Calculated properties

ordered CoSe₀.₅S₀.₅ (P3̄m1) | DFT (PBEsol) | volume per atom: 12.9 Å³ per atom
FeAlO4 (P21/c) | HSE06 hybrid DFT (remark: not the ground state) | magnetic moment: 0.50 μB per atom
BaNbP₂ (R3̄m) | r2SCAN+SOC | enthalpy of formation: -0.94 eV per atom
Zn₄InGaO₇ (P6₃/mmc) | RS-DDH | theoretical energy gap: 3.13 eV; vs lab value: Zn4InGaO7 (amorphous): optical gap 2.85 eV (298 K, nominal target composition, film Zn content differs, Tauc plot)
CsCdInCl₆ (P312) | HSE06 hybrid DFT (remark: doubtful: it includes the strain energy of another functional's geometry) | enthalpy of formation: -1.46 eV per atom
Co₃CuSe₄S₄ (C2/m), shear strain of +4.5% between the [010] and [100] directions | PBEsol+DMFT | largest lasting magnetic moment of any d shell in the paramagnetic regime: 0.202 μB | largest instantaneous d-shell moment m_inst: 1.369 μB | quasiparticle mass enhancement: 1.182
SeO₂ (Pmc2₁), under 1 GPa | PET-OMAD-S+D3(BJ) (machine-learned potential) | volume per atom: 13.0 Å³ per atom; vs lab value: SeO2 (P42/mbc) at ambient pressure: volume 14.75 Å³/atom (286 K, diffraction)
RuRh₂In₃ (P4/mmm) | r2SCAN meta-GGA | unit-cell edge length a: 3.215 Å | length of lattice vector c: 9.572 Å | density: 10.93 g/cm³ | ⟨d_NN⟩: 2.765 Å
RuCoPtPd (Pmmm) | r2SCAN-L (remark: doubtful: it includes the strain energy of another functional's geometry) | enthalpy of formation: 0.17 eV per atom
CaLa₂Zn₆ (P6/mmm), +0.75% [0001] uniaxial strain | r2SCAN meta-GGA | unit-cell edge length a: 7.825 Å | length of lattice vector c: 3.827 Å | density: 5.811 g/cm³ | ⟨d_NN⟩: 2.791 Å | min. Ca–1NN distance: 3.204 Å | longest Ca–X distance (X = first-shell neighbor): 3.204 Å
FePt₂Pd₆ (C2/m), shear strain of +3% between the [001] and [010] directions | DFT (PBEsol) | theoretical energy gap: 0.00 eV
PrSeCl (P4/nmm) | DFT (PBEsol) | lowest optical-branch frequency at the BZ center (negative for an imaginary mode): 68.23 cm⁻¹
NbPt₄Se₈Te₂ (P3m1) | DFT-LDA | mean density of states in a window of roughly ±0.4 eV centred on E_F: 0.402 states/eV per atom
K₃NbO₈ (I4̄2m) | r2SCAN meta-GGA | lowest optical-branch frequency at the BZ center (negative for an imaginary mode): 43.90 cm⁻¹ | ⟨ε_∞⟩: 2.664 | long-wavelength index of refraction (isotropic average): 1.632 | linear birefringence (e-ray index minus o-ray index): 0.005
Al₆Te₂Se₃S (P3m1), -1% equibiaxial strain in (0001) | HSEsol | theoretical energy gap: 1.39 eV
Ag₂O (Pnma) | mTASK | mean density of states in a window of roughly ±0.4 eV centred on E_F: 0.187 states/eV per atom
Ga₂AlAs₂Bi (P3m1), same cell size and shape as Ga₂AlAs₂Sb | r2SCAN meta-GGA | theoretical energy gap: 0.00 eV
LiSeAsS (Cm), +0.5% equibiaxial strain in (100) | HSE06 hybrid DFT | onset of the high-absorption region (α ≥ 10/μm): 0.990 eV | reflectance (589 nm): 40.24 % | 589 nm refractive index: 3.427 | Im(ñ) at 589 nm: 1.827 | 193 nm refractive index: 2.399 | Im(ñ) at 193 nm: 1.448
In4HgS3 (P2/c) | vdW-DF-cx | mean density of states in a window of roughly ±0.4 eV centred on E_F: 0.296 states/eV per atom
Mg3Hg2SeTe4 (R3m), -2% biaxial strain in the (0001) plane | HSE06 hybrid DFT | volume per atom: 32.1 Å³ per atom
Pt6GaGe (I-42m), -0.8% biaxial strain in the (001) plane | DFT (PBEsol) | mean density of states in a window of roughly ±0.2 eV centred on E_F: 0.556 states/eV per atom | strain energy: 1.574 meV/atom | half-trace of the in-plane stress tensor (compression negative): -1.955 GPa
Ta₅Co₄Mo (P4/mmm) | HISS (remark: without LO-TO splitting) | highest optical phonon frequency at Γ: 274 cm⁻¹
TiFeCoGe (F4̄3m) | DFT (PBEsol) | magnetic moment: 0.25 μB per atom
ordered Sn₁.₅GeSi₀.₅N₄ (R3m) | GLLB-SC | reciprocal of the direction-averaged inverse hole effective mass: 0.540 m_0
Mn3Si (Pm-3n) | HISS (remark: doubtful) | volume per atom: 16.0 Å³ per atom; vs lab value: Mn3Si (Fm-3m): volume 11.67 Å³/atom (diffraction)
LuInC₃N₆ (R3) | r2SCAN meta-GGA | reciprocal of the direction-averaged inverse hole effective mass: 1.436 m_0 | median energy of optical transitions: 7.188 eV
ordered W₃Te₀.₅S₁.₅ (Amm2) | SCAN (remark: doubtful: it includes the strain energy of another functional's geometry) | enthalpy of formation: 0.14 eV per atom
1T-Nb₂CS₂ (P3̄m1), under 1.5 GPa | BEEF-vdW | volume per atom: 16.1 Å³ per atom; vs lab value: Nb2CS2 (P-3m1) at ambient pressure: volume 15.82 Å³/atom (diffraction)
Fe₃Co₃Pt₂ (Pmm2) | SOGGA | mean density of states in a window of roughly ±0.2 eV centred on E_F: 0.995 states/eV per atom | electron spin polarization in an energy window around E_F: -45.53 % | maximum local spin moment: 2.579 μB
BeHg₃S₄ (P4̄3m), +1.2% equibiaxial strain in (001) | PBEsol+D3(BJ) | theoretical energy gap: 0.32 eV
Ti₂FeNi₉ (P4/mmm) | MACE-MPA-0 (machine-learned potential) | volume per atom: 11.6 Å³ per atom
ZnTe (Pnma), under 0.5 GPa | HSE06 hybrid DFT | theoretical E_g (direct): 2.395 eV; vs lab value: ZnTe (cubic, F-43m) at ambient pressure: band gap 2.25 eV (300 K)